Simulation summary

BaTiSi3O9 [P-6c2] | r2SCAN | magnetic moment: 0.00 μB/atom
monoclinic HgKS3Sb [C2/c, monoclinic] | r2SCAN | r2SCAN-BTE κl ∥ a at room temperature: 0.64 W m-1 K-1 | b-axis lattice thermal conductivity at room temperature from the Boltzmann transport equation with r2SCAN: 0.65 W m-1 K-1 | r2SCAN BTE lattice thermal conductivity along c at room temperature: 0.32 W m-1 K-1 | phonon mean-free-path at a normalised accumulated thermal conductivity of 0.5 at room temperature (Peierls–Boltzmann equation, r²SCAN): 11.1 nm | isotopically pure average lattice thermal conductivity at room temperature (r2SCAN, BTE): 0.53 W m-1 K-1 | relative weight of four-phonon processes in the scattering of heat-conducting phonons at room temperature (r2SCAN Boltzmann transport): 19.8 %
3R-AgInO2 | r²SCANh | atomic volume: 14.6 A^3/atom; vs experiment: volume 14.63 Å³/atom (diffraction)
orthorhombic Hg2MgO3 [Cmc2_1, orthorhombic] | r2SCAN | ρ: 8.51 g/cm^3 | signed distance to the hull of all other phases (positive above): 156 meV per atom | atomization energy per atom: 2.95 eV atom⁻¹ | DOS(EF): 0.00 per eV per atom
HfTiIr [Imma] | r²SCAN, for the best-conducting or the mean polarisation (remark: above a zero of ε1 at 0.64 eV that is too damped to count) | lowest plasmon resonance energy (max-conductivity or avg. polarization): 15.77 eV
monoclinic Al2BeN4Si [Pc, monoclinic], temperature: 300 | Boltzmann equation in the hybrid HSE06 | HSE06-BTE ⟨κl⟩ at room temperature: 119.88 W m-1 K-1 | HSE06-BTE phonon thermal conductivity at room temperature, minimised over all directions: 105.02 W m-1 K-1 | ratio of maximum to minimum directional lattice thermal conductivity at room temperature from the Boltzmann transport equation with HSE06: 1.22 | HSE06 average phonon linewidth-to-frequency ratio at room temperature: 0.2 % | HSE06 BTE fraction of phonon thermal conductivity arising from intermode tunneling at room temperature: 0.15 %
monoclinic GaSe3Tl [P2_1/c, monoclinic] | r²SCAN+rVV10 | ρ: 5.98 g/cm^3 | signed distance to the hull of all other phases (positive above): 47 meV per atom | atomization energy per atom: 3.19 eV atom⁻¹
YZn2SbO6 [R3] | r2SCAN | atomic volume: 11.6 A^3/atom
Cd2TeSe [P-4m2] | Boltzmann equation in r²SCAN+rVV10 | relative coherence contribution to the lattice thermal conductivity at room temperature (BTE, r2SCAN): 1.82 % | ratio of largest to smallest principal lattice thermal conductivity at room temperature from the phonon Boltzmann equation at the r²SCAN level: 1.06 | minimum over directions of the lattice thermal conductivity κl at room temperature from r2SCAN Boltzmann transport: 3.38 W m-1 K-1 | mean relative phonon linewidth at room temperature (BTE, r2SCAN): 3.05 % | mean phonon thermal conductivity κph at room temperature calculated using r2SCAN with van der Waals corrections: 3.51 W m-1 K-1
monoclinic Cu2Te3Ti [C2/m, monoclinic] | r²SCAN+rVV10 (remark: only rough, in a semimetal) | principal plasma energy ratio ħω_p,mid/ħω_p,max: 0.40
Ag2HgGeSe2S2 [C2] | r²SCAN+rVV10 | ρ: 6.15 g/cm^3 | signed distance to the hull of all other phases (positive above): 21 meV per atom | atomization energy per atom: 3.09 eV atom⁻¹
orthorhombic S3SbSc [Pnma, orthorhombic] | r²SCAN+rVV10 | bulk modulus: 39 GPa
orthorhombic Ge4Lu5 [Cmce, orthorhombic] | r2SCAN | formation energy per atom: -0.91 eV atom⁻¹
CaCu5-type Fe5Y | r2SCAN | spectral bandwidth of optical hyperbolicity: 0.00 eV | C* (CIE L*C*h): 2 | CIE 1976 lightness (L*): 78.3 | CIELAB a*: 1 | b*: 2 | minimum ħω_p over polarizations: 4.21 eV
A-site-ordered perovskite Cr4Cu3O12Y | r²SCAN, with a whole hole | absorption cross-section at the first O K-edge peak with a full core hole: 0.696 Mb
monoclinic F7LaSn [P2_1/c, monoclinic] | r2SCAN | bulk modulus: 39 GPa
Fe13Co2 [C2/m] | PBEsol | mean spin polarization of the phonon-limited electrical conductivity: 42 % | maximum spin polarization of the phonon-limited current over all directions: 46 % | absolute value of the average spin polarisation of the phonon-limited current: 42 % | phonon-limited resistivity along the most conductive direction at room temperature: 8.10 μΩ cm
Cd2ZnTe2Se [I-4m2] | r²SCAN+rVV10 | theoretical VBM–CBM gap: 1.08 eV
monoclinic BiSbTe3 [P2/m, monoclinic] | r²SCAN+rVV10 | r2SCAN-BTE κl ∥ a at room temperature: 1.87 W m-1 K-1 | b-axis lattice thermal conductivity at room temperature from the Boltzmann transport equation with r2SCAN: 1.77 W m-1 K-1 | r2SCAN BTE lattice thermal conductivity along c at room temperature: 0.59 W m-1 K-1 | phonon mean-free-path at a normalised accumulated thermal conductivity of 0.5 at room temperature (Peierls–Boltzmann equation, r²SCAN): 31.0 nm | isotopically pure average lattice thermal conductivity at room temperature (r2SCAN, BTE): 1.39 W m-1 K-1 | relative weight of four-phonon processes in the scattering of heat-conducting phonons at room temperature (r2SCAN Boltzmann transport): 7.0 %; vs experiment: BiSbTe3 (R-3m): thermal conductivity 0.6 W/(m K) (single crystal, in the basal plane, 298 K, lattice part, p-type), thermal conductivity 1 W/(m K) (lattice part, p-type)
monoclinic FeSi2Y2(20-1) surface [C2/m, monoclinic] | r2SCAN | workfunction: 2.61 eV
dolomite-type B2O6SnSr | r2SCAN | shear modulus: 53 GPa | Young's modulus: 138 GPa
Zn5In2S8 [I-4m2] | HSE06 | theoretical minimum direct band gap: 2.63 eV; vs experiment: Zn5In2S8 (P3m1): band gap 2.88 eV (powder, diffuse reflectance)
Cu4Zn3Ga2 [R-3m] | r2SCAN | bulk modulus: 113 GPa
Zr4CoGa [P4/mcc] | r2SCAN | atomic volume: 19.5 A^3/atom
tetragonal La2SrTe4(112) surface [I-42d, tetragonal] | r²SCAN+rVV10 | surface energy per unit area: 0.65 J m-2
orthorhombic Ag2Zn7 [Cmcm, orthorhombic] | r²SCAN, with independent particles | film extinction coefficient at 193 nm: 1.59 | refractive index n of the film at 193 nm: 0.52
Ba5Pt2Au2 [Cmce] | r2SCAN | atomic volume: 33.7 A^3/atom
hexagonal Mg5Pd2(10-10) surface [P6_3/mmc, hexagonal] | r2SCAN | surface energy per unit area: 1.00 J m-2
orthorhombic AlCa3Sb3 [Pnma, orthorhombic] | r²SCAN+rVV10 | magnetic moment: 0.00 μB/atom
Ca2PtAg [P21/m] | r2SCAN | bulk resistivity at room temperature: 10.9 μΩ cm
tetragonal Gd2Se4Sr [I-42d, tetragonal] | r2SCAN | bulk modulus: 52 GPa
orthorhombic MgTe3Zn2 [Imm2, orthorhombic] | Slack's formula on r²SCAN+rVV10's elastic constants | lattice thermal conductivity at room temperature from the Slack model: 2.3 W m-1 K-1